When C15 HfZn₂ is calculated with vdW-DF2, the vL is 3.92 km s⁻¹, the transverse elastic wave velocity is 2.11 km s⁻¹ and the Debye temperature TD is 270 K. As measured, it has a Debye temperature of 289 K (calorimetric, low-temperature thermal measurement).
We ran r2SCAN0 on half-Heusler LiCdP (F4̄3m) and found that its theoretical band gap is 2.3 eV. Experiment gives it a band gap of 1.3 eV (half-Heusler).
When stannite Cu₂ZnSnSe₄ is calculated with revPBE (remark: without LO-TO splitting), the highest optical phonon frequency at Γ is 208 1/cm. In the lab, Cu2ZnSnSe4 (I-4) shows a highest zone-centre phonon of 236 cm⁻¹ (powder, Raman).
When RuO2 (P42/mnm) is calculated with B3LYP, the unit cell dimension a is 4.546 Å and the lattice constant c is 3.128 Å. When RuO2 (P42/mnm) is measured, a = 4.51, c = 3.11 Å (tetragonal).
We ran HSEsol on EuGa₂Se₄ (Fddd) and found that its theoretical band gap is 2.1 eV.
We ran DFT-LDA on TaMn₂ (P6₃/mmc) and found that its average volume per atom is 12 Å³ per atom. Experimentally, TaMn2 (P63/mmc) has a volume of 13.26 Å³/atom (diffraction).
When Ba₂HgS₅ (Pnma) (on the r2SCAN+rVV10 structure) is calculated with HISS, the theoretical Eg^dir is 3.13 eV.
We ran r2SCAN+D3 on α-TeO2 (P41212) and found that its unit cell dimension a is 4.802 Å and its lattice constant c is 7.639 Å. As measured, it has a = 4.81, c = 7.613 Å (paratellurite, tetragonal).
When ilmenite CoTiO₃ is calculated with PBE+U, the unit cell dimension a is 5.112 Å and the lattice constant c is 14.073 Å. Experiment gives it a = 5.066, c = 13.918 Å (ilmenite type, 298 K, X-ray diffraction).
When tetragonal TlS (I4/mcm) is calculated with rev-vdW-DF2, the theoretical Eg^dir is 0.89 eV. In the lab, TlS (TlS II, α-NaFeO2 type, R-3m) shows an optical gap of 1.0 eV (298 K, high-pressure phase retained at ambient pressure, uncertainty 0.1 eV, optical absorption).
We ran PBE0 on type-II clathrate Na₃Si₁₇ and found that its formation energy from the elements is 0.0 eV per atom.
When Cu₃CdTi₄O₁₂ (Im3̄) is calculated with HSE06+D3, the average volume per atom is 10 Å³ per atom. In the lab, it shows a volume of 10.09 Å³/atom (diffraction).
We ran DFT (PBE) on zero-dimensional perovskite Cs₄PbBr₆ and found that its formation energy from the elements is -1.6 eV per atom.
When LaB6 (Pm-3m) is calculated with DFT (PBE), the average volume per atom is 10 Å³ per atom. Experiment gives LaB6 (Pm-3m) a volume of 10.26 Å³/atom (diffraction).
We ran rVV10 on Co₂SiO₄ (Pnma) (remark: in its own antiferromagnetic order) and found that its magnetic moment is 0.0 μB/atom.
When cubic AlP is calculated with vdW-DF3-opt2, the unit cell dimension a is 5.486 Å. When it is measured, a = 5.42 Å (zinc blende).
When KV₄O₁₀ (Cmcm) is calculated with r2SCAN+D3 (remark: without LO-TO splitting), the highest optical phonon frequency at Γ is 1083 1/cm.
When KInSe₂ (C2/c) is calculated with PBE0, the average volume per atom is 33 Å³ per atom. In experiments on it, the volume is 31.17 Å³/atom (diffraction).
When antiferroelectric orthorhombic PbHfO₃ is calculated with BLYP, the average volume per atom is 15 Å³ per atom. Experimentally, it has a volume of 14.10 Å³/atom (100 K, diffraction).
When GdNi (Cmcm) is calculated with PBE+D3, the Gd spin moment is 6.97 μB and the Ni spin moment is 0.03 μB. When GdNi (Cmcm) is measured, the ordered moment is 0.12 μB (for Ni, roughly, spin and orbital parts together, opposite to the Gd moments, at 25 K, by x-ray magnetic circular dichroism, on a polycrystal).
When Cs₂CdGe₃S₈ (P2₁2₁2₁) (on the r2SCAN+rVV10 structure) is calculated with r2SCANh, the theoretical Eg^dir is 3.36 eV. When it is measured, the band gap is 3.38 eV (orthorhombic).
When pyrite-type CoSe₂ is calculated with BLYP, the vL is 4.48 km s⁻¹, the transverse elastic wave velocity is 2.60 km s⁻¹ and the Debye temperature TD is 326 K. Measurements on CoSe2 (Pa-3) find a Debye temperature of 345 K (calorimetric, low-temperature specific heat).
When AlN (F4̄3m) is calculated with r2SCAN+D4, the formation energy from the elements is -1.7 eV per atom. When AlN (P63mc) is measured, the formation enthalpy is -76.5 kcal/mol (298 K).
We ran HSE06+D3 on Sr₂Co₂O₅ (Ima2) and found that its formation energy from the elements is -2.1 eV per atom.